DFT results

Calculations on GdV2O4 (I41/amd) with hybrid DFT (HSE06) yield a theoretical minimum direct band gap of 1.63 eV, a density of 6.66 g/cm^3 and an energy above the convex hull of competing phases of 59 meV atom⁻¹. Calculations on CaMnSe2 (P3m1) with hybrid DFT (HSE06) yield a theoretical minimum direct band gap of 2.90 eV and a theoretical E_g (with SOC) of 2.83 eV. With hybrid DFT (HSE06), we obtain for CaHgZn2S4 (I-42m) a theoretical minimum direct band gap of 2.64 eV and a theoretical E_g (with SOC) of 2.62 eV. Calculations on CuMg2AlSe4 (I-42m) with hybrid DFT (HSE06) yield a theoretical minimum direct band gap of 2.72 eV and a theoretical E_g (with SOC) of 2.67 eV. With hybrid DFT (HSE06), we obtain for Cd4Te2SeS (I-4) a theoretical minimum direct band gap of 1.50 eV. With DFT (r2SCAN), we obtain for rock-salt zinc(II) oxide (Fm-3m) a theoretical minimum direct band gap of 3.01 eV. When ZnO (P63mc) is measured, the band gap is 3.2 eV (300 K). Calculations on NaAsTe2 (C2) with hybrid DFT (HSE06) yield a theoretical minimum direct band gap of 1.28 eV. With hybrid DFT (HSE06), we obtain for NaAlPH (P63mc) a theoretical minimum direct band gap of 3.79 eV. Calculations on Ga2SiTe (I-42d) with hybrid DFT (HSE06) yield a theoretical minimum direct band gap of 1.55 eV. Calculations on Li6ZnCl8 (Fm-3m) with hybrid DFT (HSE06) yield a theoretical minimum direct band gap of 6.05 eV. With hybrid DFT (HSE06), we obtain for lithium hexafluoroiridate(IV) (P-31m) a theoretical minimum direct band gap of 2.21 eV. Calculations on Ba4Bi2O9 (P-1) with hybrid DFT (HSE06) yield a theoretical minimum direct band gap of 2.24 eV. Calculations on MgAl2Se4 (I-4) with hybrid DFT (HSE06) yield a theoretical minimum direct band gap of 3.78 eV. With hybrid DFT (HSE06), we obtain for B1 barium monoxide a theoretical minimum direct band gap of 3.27 eV. Measurements on it find a smallest direct gap of 3.98 eV (NaCl type, single crystal, 2 K, direct gap at X point). With hybrid DFT (HSE06), we obtain for CuGaTeS (Cc) a theoretical minimum direct band gap of 1.65 eV, a theoretical E_g (with SOC) of 1.57 eV, a density of 5.30 g/cm^3 and an energy above the convex hull of competing phases of 39 meV atom⁻¹. With DFT (r2SCAN), we obtain for tetragonal germanium oxide (nonmagnetic calculation) a theoretical minimum direct band gap of 2.36 eV. Experimentally, GeO2 (rutile, P42/mnm) has a band gap of 4.68 eV. With hybrid DFT (HSE06), we obtain for ZnCoFe4O8 (F-43m) a theoretical minimum direct band gap of 2.65 eV, a density of 5.26 g/cm^3 and an energy above the convex hull of competing phases of 0 meV atom⁻¹. With hybrid DFT (HSE06), we obtain for Ca3Sn2O7 (Cmcm) a theoretical minimum direct band gap of 4.23 eV. With hybrid DFT (HSE06), we obtain for magnesium hafnate (R-3) a theoretical minimum direct band gap of 6.78 eV. Calculations on PbFCl-type barium fluoride bromide with hybrid DFT (HSE06) yield a theoretical minimum direct band gap of 6.09 eV. Experimentally, it has a band gap of 8.3 eV (excitation spectrum threshold). With hybrid DFT (HSE06), we obtain for Ba3MoO6 (P21/c) a theoretical minimum direct band gap of 3.65 eV. With DFT (r2SCAN), we obtain for RbLiS (P4/nmm) a theoretical minimum direct band gap of 3.48 eV. With hybrid DFT (HSE06), we obtain for tetrafluoromethane (C2/c) a theoretical minimum direct band gap of 12.23 eV. Calculations on Li2InAlS4 (I-4) with hybrid DFT (HSE06) yield a theoretical minimum direct band gap of 4.04 eV and a theoretical E_g (with SOC) of 4.02 eV.